DFT results

Formula  Symmetry  System  Method  Remark  Result  expt.
rhombohedral TcAg₂Br₆  R-3  atomically thin sheet, 2 monolayers  DFT-HSE06  doubtful: the cells may be in different spin or electronic states, so their differences needn't come from the stated change  density of states within about 0.2 eV of the Fermi energy 0.641 states/eV per atom  -
MgSiO3 post-perovskite  Cmcm  (110) surface, 7.7 Å film  DFT-HSE06  -  electron affinity χ 2.50 eV  -
hexagonal Cu₂Nb  P6/mmm  (10-11)-oriented surface, 10.5 Å thick film  PET-MAD-S 1.6 (machine-learned potential)  -  surface formation energy 2.12 J/m^2  -
RbLiBr2  Immm  -  MACE-MPA-0+D3(BJ) (machine-learned potential)  -  mean atomic volume 31.1 Å³/atom  RbLiBr2 (Cmcm): volume = 31.56 Å³/atom (diffraction)
wurtz-stannite MnCu₂SiS₄  -  neutral point defect Si_{Cu}, 32-atom simulation cell  DFT-r2SCAN  -  total spin moment per cell 19 Bohr magnetons; max. atomic spin moment m_s 4.331 Bohr magnetons  -
tetragonal V₂DyGdO₈  I-4m2  -  PBEsol+SOC  -  net magnetic moment μ 0.99 Bohr magnetons per atom  -
orthorhombic MoZrSi₄C₆  Pmm2  point defect Hf_{Zr}, 1 out of 4  DFT-r2SCAN  -  density of states within about 0.4 eV of the Fermi energy 0.178 states/eV per atom  -
rhombohedral Al₅P₂As₂Sb  R3m  -  TASK  -  hole conductivity effective mass (directional harmonic mean) 0.305 m_0  -
orthorhombic SnPd₂Ba₅  Fmmm  neutral point defect Hᵢ, 32 atoms per supercell, pure elements as reference  MS1  doubtful: it includes the strain energy of another functional's geometry  energy of formation -1.03 eV  -
MnSc₂Mg₂S₆  -  (110) thin film, ≈10-Å-thick layer with the outermost S substituted by O, indices in the ordered crystal's lattice basis  DFT-HSE06  -  theoretical band gap 2.51 eV  -
cubic Ir₃Hf  Pm-3m  -  SevenNet-0 (machine-learned potential)  -  isotropic shear modulus μ (Hill approximation) 61.14 GPa; Hill-averaged Young's modulus 170.8 GPa; elastic modulus C11 356.2 GPa; elastic modulus C12 237.2 GPa; elastic modulus C44 62.26 GPa; isotropic Poisson ratio (VRH) 0.397  -
tetragonal U₂N₂Te  I4/mmm  (101)-oriented surface, 11.0 Å thick film  SevenNet-l3i5 (machine-learned potential)  -  surface formation energy 0.98 J/m^2  -
Al₂InNi₃  -  (110) thin film, ≈8-Å-thick layer with the outermost Al substituted by Mg, indices in the ordered crystal's lattice basis  DFT-HSE06  -  density of states within about 0.2 eV of the Fermi energy 0.327 states/eV per atom  -
orthorhombic CaAs₂  Pnma  (001)-oriented surface, 15.5 Å thick film  HISS  doubtful: it includes the strain energy of another functional's geometry  surface formation energy 0.73 J/m^2  -
rhombohedral Sn₃P₄  R-3m  (11-20)-oriented surface, 10.2 Å thick film  HISS  doubtful  theoretical band gap 0.24 eV  -
tetragonal Hf₅Te₄  I4/m  point defect Sc_{Hf} (13-fold site), 1 out of 15  DFT-r2SCAN  -  ΔE_sub -0.69 eV  -
trigonal Ni₄PdCo  P3m1  -  DFT-PBEsol  -  lowest optical phonon frequency at Γ (imaginary shown as negative) 67.47 cm^-1  -
Mg3Y3Cu2Zn  P31m  Ni substituting for Cu, 1 in 6  DFT-HSE06  doubtful: it includes the strain energy of another functional's geometry  ΔE_sub -0.31 eV  -
orthorhombic Al₃Ga₄CuLa₂  C222  point defect Fe_{Al} (5-fold site), 1 out of 9  HISS  -  density of states within about 0.4 eV of the Fermi energy 0.209 states/eV per atom; spin polarization ratio near the Fermi energy 2.45 %; total spin moment per cell 2.687 Bohr magnetons; max. atomic spin moment m_s 2.805 Bohr magnetons  -
triclinic In₇As₂Sb₅  P1  neutral point defect Sbᵢ, 42-atom simulation cell  HSE12s  -  max. atomic spin moment m_s 0.254 Bohr magnetons  -
orthorhombic ordered PbS₀.₈Te₀.₂  Immm  (001)-oriented surface, 10.6 Å thick film  DFT-r2SCAN  doubtful  WF 4.40 eV  -
tetragonal Al₂Ti₂Hf  P4/mbm  (100)-oriented surface, 7.4 Å thick film  mBEEF  -  density of states within about 0.2 eV of the Fermi energy 1.109 states/eV per atom  -
orthorhombic WTiB₂  Amm2  neutral point defect V_{W}, 28 atoms per supercell, pure elements as reference  SevenNet-0 (machine-learned potential)  -  energy of formation 2.48 eV  -
orthorhombic ordered PbS₀.₇₅Se₀.₂₅  Cmmm  point defect Bi_{Pb} (next to 5 S and 1 Se), 1 out of 16  DFT-PBEsol  -  ΔE_sub 0.76 eV  -
double perovskite strontium aluminum niobate  -  point defect Zn_{Al}, 1 out of 4  DD-RSH-CAM  -  theoretical largest gap near E_F 4.262 eV; theoretical energy gap between occupied and unoccupied states 0.000 eV; max. atomic spin moment m_s 0.169 Bohr magnetons  -
tetragonal AlPd₃  I4/mcm  (101)-oriented surface, 6.7 Å thick film  EAM (force field)  doubtful  surface formation energy 1.39 J/m^2  -
rhombohedral SnPbSe₂  R3m  -  rVV10  -  mean atomic volume 30.3 Å³/atom  -
tetragonal Al₄Ga₄Mg₅  I4/m  (100)-oriented surface, 7.7 Å thick film  BEEF-vdW  doubtful: it includes the strain energy of another functional's geometry  surface formation energy 0.86 J/m^2  -
orthorhombic Ga₂Ag₃Sc₂  Cmmm  (110)-oriented surface, 12.0 Å thick film  HISS  -  density of states within about 0.2 eV of the Fermi energy 0.407 states/eV per atom  -
monoclinic TcKO₃  P2₁/m  -  DFT-HSE06  -  theoretical smallest direct gap 2.509 eV; hole conductivity effective mass (directional harmonic mean) 4.786 m_0  -
trigonal Ga₂Ni₂LaMg  P-3m1  -  DFT-PBEsol  -  ΔH_f -0.48 eV per atom  -
tetragonal Ga₃InP₂As₂  P-4m2  point defect Ge_{P}, 1 out of 8  DFT-PBEsol  -  ΔE_sub 1.25 eV  -